compound	space group	system	functional	remark	result	experimental value
antipolar orthorhombic HfO2 (010) surface	-	15.0 Å thick film	hybrid DFT (HSE06)	-	computed minimum direct band gap 5.455 eV	bulk HfO2 (monoclinic, P21/c): smallest direct gap = 5.61 eV (powder, 300 K, diffuse reflectance)
RuCo2Al	Fm-3m	(110) surface, 6.1 Å film	DFT (PBEsol)	-	surface energy σ 2.38 J/m^2	-
CoSi2Ta2 (100) surface	C2/m	16.8 Å thick film	DFT (PBEsol)	-	E_vac − E_F 4.41 eV	-
Mo2Nb2Zr (001) surface	Cmcm	4.7 Å thick film	DFT (r2SCAN)	-	electronic DOS in a window of about ±0.2 eV centered on the Fermi energy 1.131 states/eV per atom	-
FrRb2TaTe4	I-42m	-	hybrid DFT (HSE06)	-	formation enthalpy -0.89 eV atom⁻¹	-
K3NbSe2Te2	Fmm2	(110) surface, 16.2 Å film	optPBE-vdW	-	valence band maximum below the vacuum level 5.28 eV	-
Ag3Pd4	-	(101) film, slab thickness ca. 8 Å, Miller indices {771} in the underlying cubic lattice, Zn substitution at the outermost Ag positions	DFT (PBEsol)	-	electronic DOS in a window of about ±0.2 eV centered on the Fermi energy 0.855 states/eV per atom	-
AlCHf2 MAX phase (10-10) surface	P63/mmc	5.6 Å thick film	DFT (PBEsol)	-	electronic DOS in a window of about ±0.2 eV centered on the Fermi energy 0.794 states/eV per atom	-
CrCu2Se4	-	sheet	DFT (PBEsol)	-	EA 4.72 eV	-
MnPt4Zn3	Pmmm	-	DFT (LDA)	doubtful: it includes the strain energy of another functional's geometry	formation enthalpy -0.43 eV atom⁻¹	-
BiSbTe3	Pmn21	sheet, 2 layers	vdW-DF-cx	-	computed minimum direct band gap 0.848 eV	-
HK	Fm-3m	neutral hydrogen vacancy (V_H), supercell size: 32 atoms, chemical potential limit: H-rich	DFT (r2SCAN)	-	formation energy 1.12 eV	-